Calculated properties

Within PBEsol, orthorhombic intermetallic Sc₂TaMn₂ (space group Cmmm) (remark: without LO-TO splitting) is found to have a highest zone-center phonon frequency of 256 cm-1.
Within mTASK, tetragonal Pb₄SnSe₂Te₃ (space group I4mm) is found to have a mean electron effective mass of 0.56 m_e.
tetragonal Rb₂MgMnF₆ (rubidium magnesium manganese fluoride) (space group P4/mmm) ((001) in-plane biaxial strain of +1.5%) was studied in r2SCAN (remark: not the ground state), where its calculated band gap equals 3.35 eV.
Within HSE06+D3(BJ), C6H12N2S4 (space group P-1) (at 4 GPa) is found to have a calculated smallest direct gap of 1.113 eV and a hole mass (harmonic mean over directions) of 1.274 m_e.
Within PET-OMat-S (machine-learned potential), tetragonal intermetallic Hf₆RuRh (space group I4/mmm) is found to have a lowest optical phonon at the zone centre (negative if imaginary) of 85.09 cm⁻¹.
Within PET-OMat-S (machine-learned potential), cubic intermetallic TaMo₃ (space group Fm-3m) is found to have a bulk modulus of 236 GPa.
As measured, Sb2O3 (Fd-3m) at ambient pressure has a volume of 17.17 Å³/atom (diffraction). hexagonal Sb₂O₃ (space group P6₃mc) (at a pressure of 8 GPa) was studied in PET-OMat-S (machine-learned potential), where its volume equals 13.2 Å³/atom.
Within r2SCAN, trigonal intermetallic CoAu₂Ga₂ (space group P3m1) (remark: doubtful; without LO-TO splitting) is found to have a highest zone-center phonon frequency of 230 cm-1.
Within HSE06, orthorhombic intermetallic Cs₂PdBi₂ (space group Cmcm) is found to have a lattice constant a of 7.889 Å, a lattice constant b of 15.28 Å, a lattice constant c of 7.041 Å, a density of 6.185 g/cm³ and a mean distance to the nearest neighbour of 3.142 Å.
Ag2SiTe3 (space group Imm2) (+1.5% uniaxial strain along [100]) was studied in HSE06, where its calculated band gap equals 0.00 eV.
YRh2P2 (space group P4/nmm) (+1% uniaxial strain along [001]) was studied in LDA, where its density of states within about 0.2 eV of the Fermi level equals 0.488 states/eV per atom.
MoCo4Pt (space group F-43m) was studied in TM (remark: doubtful), where its net magnetic moment equals 0.88 μB/atom.